Benchmark for Gd3GaO6 (Cmc21)

Volume
- calculated, PBE+U: 14.26 Å³/atom
- calculated, HSE06: 13.88 Å³/atom
- calculated, GGA-PBE: 14.16 Å³/atom
- calculated, the learned potential PET-OMATPES, at its own relaxed structure and not DFT's: 13.85 Å³/atom
- calculated, r²SCAN+rVV10: 13.72 Å³/atom
- calculated, r²SCAN: 13.86 Å³/atom
- measured: 13.89 Å³/atom (diffraction)
- measured: 13.90 Å³/atom (293 K, diffraction)

Lattice thermal conductivity at 300 K
- calculated, r²SCAN: 5 W/(m K)
- measured: 3.2 W/(m K) (thermal conductivity, polycrystal, 98% dense, 295 K, laser flash)

Thermal expansion at 300 K
- calculated, r²SCAN, quasi-harmonic to first order: 8.6 10⁻⁶/K
- calculated, r²SCAN: 8.2 10⁻⁶/K
- measured: 9.76 10⁻⁶/K (polycrystal, 298 to 1273 K, high-temperature X-ray diffraction)